compound & space group & system & method & remark & result & measured \\
\hline
LuHI & R-3m & - & r²SCAN+D3(BJ) & without LO-TO splitting & maximum zone-center phonon frequency (no LO-TO splitting) 1190 cm-1 & - \\
Zn2SnS4 & I-4 & - & SevenNet-l3i5+D3(BJ) (machine-learned potential) & - & V/N 22 A^3/atom & - \\
Hf3NbC4 & Cmmm & - & r2SCAN meta-GGA & - & λe-ph 0.429; electron MFP at 300 K 9.048 nm & - \\
In2GaAlP3Sb & Cm & +2% biaxial strain parallel to (001) & r2SCAN meta-GGA & - & E_strain 6.124 meV atom⁻¹; mean biaxial stress (tension positive) 1.918 GPa & - \\
Zr2N2O & I4/mmm & - & r2SCAN meta-GGA & doubtful & average electron effective mass 0.37 m_e & - \\
LaLuCu2O2Se2 & P4mm & - & GGA-PBEsol & - & softest optical mode frequency at q = 0 (negative if unstable) 55.78 cm-1 & - \\
LuRu3B & Pm-3m & - & mBEEF & - & calculated band-gap energy 0.0 eV & - \\
Ni2In-type MnPtGa & - & - & MS0 & - & V/N 15 A^3/atom & volume = 15.08 Å³/atom (diffraction) \\
beta-beryllium oxide & - & +1.5% uniaxial deformation along [100] & HISS & - & calculated direct band gap 10.29 eV & unstrained BeO (wurtzite, P63mc): band gap = 10.6 eV \\
MgHgZnSe3 & P3m1 & -2% biaxial strain parallel to (11-20) & r²SCAN+D4 & - & V/N 25 A^3/atom & - \\
body-centered tetragonal zinc oxide & - & - & GGA-PBEsol & - & V/N 12 A^3/atom & ZnO (P63mc): volume = 11.90 Å³/atom (293 K, diffraction) \\
In2GaP3 & I-4m2 & -2.25% biaxial strain parallel to (001) & r2SCAN meta-GGA & - & calculated direct band gap 1.295 eV & - \\
LaCu2InO4 & P-3m1 & +3% biaxial strain in the (0001) plane, other dimensions held & HISS+SOC & - & softest optical mode frequency at q = 0 (negative if unstable) 38.62 cm-1 & - \\
Mn2GaGe & I4mm & - & HSE06 hybrid DFT & - & V/N 17 A^3/atom & - \\
Al2Ga2P3As & P3m1 & - & BEEF-vdW & without LO-TO splitting & maximum zone-center phonon frequency (no LO-TO splitting) 433 cm-1 & - \\
Hg2Zn3S5 & R3m & - & vdW-DF3-opt1 & - & calculated direct band gap 0.385 eV & - \\
Mg2NiO3 & P-3m1 & - & rigid-ion Morse (force field) & - & V/N 9 A^3/atom & - \\
HfPtPdCu & I-4m2 & +2.4% biaxial strain in the (001) plane, other dimensions held & r2SCAN meta-GGA & - & DOS near EF (about ±0.2 eV) 0.370 states/eV per atom; mean magnitude of the group velocity on the Fermi surface 5.588 10⁵ m/s; E_strain 21.88 meV atom⁻¹; mean biaxial stress (tension positive) 8.903 GPa & - \\
RbTaF3 & Pm-3m & - & DFT-LDA & - & DOS near EF (about ±0.2 eV) 1.108 states/eV per atom & - \\
ScIn3Te6 & R3 & - & r2SCAN meta-GGA & - & formation enthalpy -0.6 eV atom⁻¹ & - \\
Zn4SnGe3N8 & P1 & - & GGA-PBEsol & doubtful & mean electronic dielectric constant ε∞ 6.520; long-wavelength index of refraction (isotropic average) 2.553 & - \\
chalcopyrite silver gallium selenide & - & +2.4% uniaxial deformation along [110] & r2SCAN meta-GGA & - & softest optical mode frequency at q = 0 (negative if unstable) 24.12 cm-1 & - \\
Ge3Si & R3m & - & GGA-PBEsol & - & unit-cell parameter a 3.963 Å; unit-cell parameter c 19.41 Å; crystal density 4.641 g/cc; mean distance to the closest neighbouring atom 2.412 Å & - \\
Na6AsPS8 & Pm & - & AM05 & - & V/N 27 A^3/atom & - \\
AlPOTeSe2 & P1 & - & r2SCAN meta-GGA & - & softest optical mode frequency at q = 0 (negative if unstable) 44.68 cm-1; mean electronic dielectric constant ε∞ 5.455; long-wavelength index of refraction (isotropic average) 2.336 & - \\
MnSiO3 & R-3 & +1.6% biaxial strain in the (0001) plane & rigid-ion Morse (force field) & without LO-TO splitting & maximum zone-center phonon frequency (no LO-TO splitting) 889 cm-1 & - \\
VRuRhPt & Pmmm & - & GGA-PBEsol & - & transverse elastic wave velocity in the polycrystal 3.688 km/s; ΘD (elastic) 510.9 K & - \\
K2CdPbO4 & P2/m & - & SevenNet-l3i5 (machine-learned potential) & - & formation enthalpy -1.2 eV atom⁻¹ & - \\
WRu2Si & P4/mmm & - & r2SCAN meta-GGA & - & stiffness matrix element C13 233.6 GPa; stiffness matrix element C33 458.6 GPa; stiffness matrix element C44 166.0 GPa; Poisson's ratio (Voigt–Reuss–Hill average) 0.286; isotropic aggregate VP 6.392 km/s; transverse elastic wave velocity in the polycrystal 3.498 km/s & - \\
ZrTi3Ge2 & I4mm & - & optB88-vdW & - & V/N 17 A^3/atom & - \\
ScZrN & P-6m2 & +1.5% (11-20) biaxial strain, out-of-plane dimension fixed & HSE06 hybrid DFT & - & calculated band-gap energy 0.0 eV & - \\
HfTi2N2 & Immm & external pressure of 5 GPa & HISS & - & V/N 12 A^3/atom & - \\